At the PBEsol level, ordered Hf₀.₇₅Zr₀.₂₅O₂ (Amm2) (+1% strain applied along the [001] axis) shows a V/N of 11.0 A^3/atom.
At the MACE-MPA-0 (machine-learned potential) level, Mo3Fe3Ga2 (R-3m) shows a K_0 of 190 GPa.
According to MACE-MPA-0 (machine-learned potential), rock-salt LaAs (Fm-3m) (-2% biaxial strain in the (001) plane) (remark: without LO-TO splitting) has a highest-frequency Γ mode without LO–TO splitting of 144 cm-1.
At the r²SCAN+rVV10 level, ScAg₂ (I4/mmm) (+0.5% strain applied along the [110] axis) shows a computed energy band gap of 0.00 eV.
According to PET-OMat-S (machine-learned potential), ordered ZrGe₀.₅Si₀.₅O₄ (P4̄m2) (biaxially strained by -1.5% in the (100) plane) has a V/N of 24.6 A^3/atom.
According to LDA, TiIrCoAl (Pmmm) (remark: doubtful: it includes the strain energy of another functional's geometry) has a ΔE_f of -0.75 eV per atom.
According to PBEsol, PbCdTe₂ (R3̄m) (biaxially strained by -1.5% in the (0001) plane) has a D(E) averaged from about 0.2 eV below to about 0.2 eV above E_F of 0.140 states/eV per atom, an E(ε) − E(0) of 3.044 meV per atom and an average of the two in-plane principal stresses (tension taken as positive) of -1.023 GPa.
According to PBE+D3(BJ), TaSnS₂Se₂ (C2/m) has an avg. NN distance at the Sn site (6 neighbors) of 2.712 Å.
According to LDA, CSi₃ (P3m1) ((0001) biaxial strain, ε_∥ = +1%, ε_⊥ = 0) has a computed energy band gap of 0.00 eV.
According to PBE, marcasite-type RuSb₂ (biaxially strained by +1.5% in the (100) plane) (remark: without LO-TO splitting) has a highest-frequency Γ mode without LO–TO splitting of 227 cm-1.
In the lab, CuAlO2 (R-3m) shows a volume of 10.04 Å³/atom (diffraction). At the PBE+D3(BJ) level, CuAlO₂ (P4/mmm) shows a V/N of 10.5 A^3/atom.
According to r2SCAN, ordered Sn₀.₆₂₅Ge₀.₃₇₅ (Cm) (+1% strain applied along the [010] axis) has a D(E) averaged from about 0.2 eV below to about 0.2 eV above E_F of 0.052 states/eV per atom, an E(ε) − E(0) of 0.691 meV per atom and a uniaxial stress σ (positive in tension) of 0.796 GPa.